{"compound": "tetragonal Co3Ti", "space_group": "I4/mmm", "method": "PBEsol", "density [g/cm³]": 8.281, "mean distance to the nearest neighbour [Å]": 2.506, "lattice constant a [Å]": 3.544, "lattice constant c [Å]": 7.173, "mean distance from the Co site to its 12 nearest neighbours [Å]": 2.516}
{"compound": "fcc cobalt", "method": "PBEsol", "density [g/cm³]": 9.419, "mean distance to the nearest neighbour [Å]": 2.449, "lattice constant a [Å]": 3.464, "mean distance from the Co site to its 12 nearest neighbours [Å]": 2.449, "experimental value": "density = 8.7 g/cm³ (β, fcc (A1), 291 K), a = 3.544 Å (β, face-centered cubic, powder, 291 K, annealed at 793-823 K and quenched, X-ray diffraction)"}
{"compound": "monoclinic ScB7N8", "space_group": "Cm", "method": "r2SCAN+D3(BJ)", "density [g/cm³]": 2.582, "mean distance to the nearest neighbour [Å]": 1.472, "lattice constant a [Å]": 14.74, "lattice constant b [Å]": 2.560, "lattice constant c [Å]": 8.681, "β of the conventional cell [°]": 114.0}
{"compound": "trigonal Ge2SbAsSe5", "space_group": "P3m1", "method": "rev-vdW-DF2", "density [g/cm³]": 5.686, "mean distance to the nearest neighbour [Å]": 2.770, "lattice constant a [Å]": 3.954, "lattice constant c [Å]": 15.89, "mean distance from the Se site to its first shell of neighbours [Å]": 2.821}
{"compound": "MoRuSi", "space_group": "F-43m", "method": "PBEsol", "density [g/cm³]": 7.854, "mean distance to the nearest neighbour [Å]": 2.491, "lattice constant a [Å]": 5.753, "mean distance from the Mo site to its 4 nearest neighbours [Å]": 2.491}
{"compound": "rhombohedral TiPbSe3", "space_group": "R3m", "method": "rev-vdW-DF2", "density [g/cm³]": 6.562, "mean distance to the nearest neighbour [Å]": 2.667, "lattice constant a [Å]": 3.744, "lattice constant c [Å]": 30.77, "mean distance from the Se site to its 3 nearest neighbours [Å]": 2.660}
{"compound": "delta-TiH2", "space_group": "Fm-3m", "method": "PBEsol", "density [g/cm³]": 3.954, "mean distance to the nearest neighbour [Å]": 1.895, "lattice constant a [Å]": 4.376, "mean distance from the Ti site to its 8 nearest neighbours [Å]": 1.895, "experimental value": "density = 3.752 g/cm³ (fcc), a = 4.432 Å (diffraction)"}
{"compound": "tetragonal RuAlLa2Se6", "space_group": "P4/mmm", "method": "LDA", "density [g/cm³]": 6.500, "mean distance to the nearest neighbour [Å]": 2.594, "lattice constant a [Å]": 4.794, "lattice constant c [Å]": 9.779, "mean distance from the Se site to its 2 nearest neighbours [Å]": 2.413}
{"compound": "hexagonal MnBC", "space_group": "P-6m2", "method": "PBE", "density [g/cm³]": 5.252, "mean distance to the nearest neighbour [Å]": 1.882, "lattice constant a [Å]": 2.776, "lattice constant c [Å]": 3.685, "mean distance from the Mn site to its 12 nearest neighbours [Å]": 2.442}
{"compound": "hexagonal InHgSSe", "space_group": "P-6m2", "method": "PBE+D3(BJ)", "density [g/cm³]": 6.494, "mean distance to the nearest neighbour [Å]": 2.701, "lattice constant a [Å]": 4.679, "lattice constant c [Å]": 5.752, "mean distance from the Hg site to its 3 nearest neighbours [Å]": 2.701}
{"compound": "monoclinic HgP2", "space_group": "P2_1/c", "method": "r2SCAN", "density [g/cm³]": 6.262, "mean distance to the nearest neighbour [Å]": 2.297, "lattice constant a [Å]": 9.456, "lattice constant b [Å]": 7.585, "lattice constant c [Å]": 7.942, "β of the conventional cell [°]": 102.1}
{"compound": "orthorhombic indium monotelluride (InTe)", "space_group": "Pnnm", "method": "PBEsol", "density [g/cm³]": 6.716, "mean distance to the nearest neighbour [Å]": 2.864, "lattice constant a [Å]": 4.605, "lattice constant b [Å]": 11.76, "lattice constant c [Å]": 4.428, "mean distance from the Te site to its 3 nearest neighbours [Å]": 2.919, "experimental value": "InTe (tetragonal, I4/mcm): density = 6.29 g/cm³"}
{"compound": "monoclinic Ti3TaSi4", "space_group": "Pm", "method": "PBE", "density [g/cm³]": 6.045, "mean distance to the nearest neighbour [Å]": 2.492, "lattice constant a [Å]": 5.018, "lattice constant b [Å]": 3.673, "lattice constant c [Å]": 6.512, "β of the conventional cell [°]": 90.10}
{"compound": "orthorhombic Ni3MnFe2B6", "space_group": "Amm2", "method": "PBEsol", "density [g/cm³]": 7.246, "mean distance to the nearest neighbour [Å]": 1.953, "lattice constant a [Å]": 2.987, "lattice constant b [Å]": 8.610, "lattice constant c [Å]": 7.264, "mean distance from the Mn site to its 7 nearest neighbours [Å]": 2.116}
{"compound": "Ga4AlP5", "space_group": "R3m", "method": "PBE", "density [g/cm³]": 3.669, "mean distance to the nearest neighbour [Å]": 2.382, "lattice constant a [Å]": 3.893, "lattice constant c [Å]": 47.66, "mean distance from the Ga site to its 4 nearest neighbours [Å]": 2.384}
{"compound": "tetragonal CdKAs", "space_group": "P4/nmm", "method": "PBEsol", "density [g/cm³]": 4.656, "mean distance to the nearest neighbour [Å]": 2.989, "lattice constant a [Å]": 4.521, "lattice constant c [Å]": 7.903, "mean distance from the Cd site to its 4 nearest neighbours [Å]": 2.792}
{"compound": "trigonal Ga4TeSeS2", "space_group": "P3m1", "method": "PBE+D3(BJ)", "density [g/cm³]": 4.660, "mean distance to the nearest neighbour [Å]": 2.449, "lattice constant a [Å]": 3.775, "lattice constant c [Å]": 31.73, "mean distance from the Ga site to its 4 nearest neighbours [Å]": 2.468}
{"compound": "hexagonal ZrW3Se8", "space_group": "P-6m2", "method": "PBE+D3(BJ)", "density [g/cm³]": 8.469, "mean distance to the nearest neighbour [Å]": 2.572, "lattice constant a [Å]": 3.364, "lattice constant c [Å]": 25.50, "mean distance from the Zr site to its 6 nearest neighbours [Å]": 2.638}
{"compound": "rock-salt barium selenide", "space_group": "Fm-3m", "system": "+0.75% biaxial strain in the (001) plane", "method": "PBEsol", "density [g/cm³]": 4.982, "mean distance to the nearest neighbour [Å]": 3.283, "shortest distance from Se to its first shell of neighbours [Å]": 3.283, "longest distance from Se to its first shell of neighbours [Å]": 3.314, "strain normal to the (001) plane [%]": -0.207, "experimental value": "unstrained BaSe (B1, Fm-3m): density = 5.02 g/cm³"}
{"compound": "Ta2Hf3Si", "space_group": "P63/mmc", "method": "PBEsol", "density [g/cm³]": 13.13, "mean distance to the nearest neighbour [Å]": 2.577, "lattice constant a [Å]": 5.958, "lattice constant c [Å]": 7.615, "mean distance from the Hf site to its 6 nearest neighbours [Å]": 2.842}
{"compound": "In2SeS", "space_group": "P-6m2", "method": "PBE+D3(BJ)", "density [g/cm³]": 5.089, "mean distance to the nearest neighbour [Å]": 2.595, "lattice constant a [Å]": 3.952, "lattice constant c [Å]": 16.44, "mean distance from the In site to its 4 nearest neighbours [Å]": 2.644}
{"compound": "rhombohedral LuAP (LuAlO3)", "space_group": "R32", "method": "PBE", "density [g/cm³]": 7.354, "mean distance to the nearest neighbour [Å]": 2.012, "lattice constant a [Å]": 5.297, "lattice constant c [Å]": 13.94, "mean distance from the Lu site to its 6 nearest neighbours [Å]": 2.234, "experimental value": "LuAlO3 (perovskite, Pnma): density = 8.34 g/cm³ (single crystal)"}
{"compound": "Pb2SnTiO6", "space_group": "Fm-3m", "method": "PBEsol", "density [g/cm³]": 8.799, "mean distance to the nearest neighbour [Å]": 2.133, "lattice constant a [Å]": 7.995, "shortest distance from Pb to another atom [Å]": 2.827}
{"compound": "orthorhombic ZrHfSr2O6", "space_group": "Pmm2", "method": "PBEsol", "density [g/cm³]": 6.427, "mean distance to the nearest neighbour [Å]": 2.166, "lattice constant a [Å]": 4.105, "lattice constant b [Å]": 8.216, "lattice constant c [Å]": 4.144, "mean distance from the Zr site to its 6 nearest neighbours [Å]": 2.068}